First-principles data

PET-MAD-S 1.6 (machine-learned potential) gives Fr2Rb6Te3Se (space group Fmm2) a volume of 51.8 Å³/atom.

PBEsol predicts that ZrWC2 (space group R-3m) has a volume of 11.3 Å³/atom.

PBEsol predicts that alpha-Bi2O3 (at 15 GPa) has a volume of 14.0 Å³/atom. Experimentally, Bi2O3 (P21/c) at ambient pressure has a volume of 16.51 Å³/atom (diffraction).

r²SCAN gives CuLaS2 (space group P-42_1m) a volume of 23.3 Å³/atom. As measured, CuLaS2 (P21/c) has a volume of 20.86 Å³/atom (diffraction).

r²SCAN gives Zn2HgCdS4 (space group R3m) a volume of 22.5 Å³/atom.

PBEsol predicts that Au2Ti2C (space group R-3m) has a volume of 14.3 Å³/atom.

r2SCAN+D3(BJ) predicts that AgInGeSe4 (space group I-4) has a volume of 26.0 Å³/atom.

BEEF-vdW gives CoNiB2 (space group Amm2) (at 12 GPa) a volume of 7.7 Å³/atom.

r²SCAN predicts that Cu2Cs2Cl2IBr (space group Amm2) has a volume of 32.0 Å³/atom.

r2SCAN+SOC predicts that GeO2 (space group Ima2) (-2% uniaxial strain along [100]) has a volume of 19.4 Å³/atom. In experiments on unstrained GeO2 (P42/mnm), the volume is 9.20 Å³/atom (diffraction).

EAM (force field) predicts that Ta (space group Im-3m) has a volume of 18.0 Å³/atom. In the lab, Ta (Im-3m) shows a volume of 18.01 Å³/atom (diffraction).

r2SCAN+D3(BJ) predicts that SnBa2O4 (space group Pbam) has a volume of 16.7 Å³/atom. In the lab, SnBa2O4 (I4/mmm) shows a volume of 16.17 Å³/atom (diffraction).

r²SCAN predicts that GaIn4P3Sb2 (space group R3m) (at 4 GPa) has a volume of 26.5 Å³/atom.

LDA predicts that AlGa4N3Sb2 (space group R3m) has a volume of 16.0 Å³/atom.

HSE06 gives LaPdIn2 (space group Cmcm) a volume of 23.8 Å³/atom. Measurements on LaPdIn2 (Cmcm) find a volume of 23.24 Å³/atom (diffraction).

r²SCAN gives Al8Sr3Ba (space group P3m1) a volume of 24.2 Å³/atom.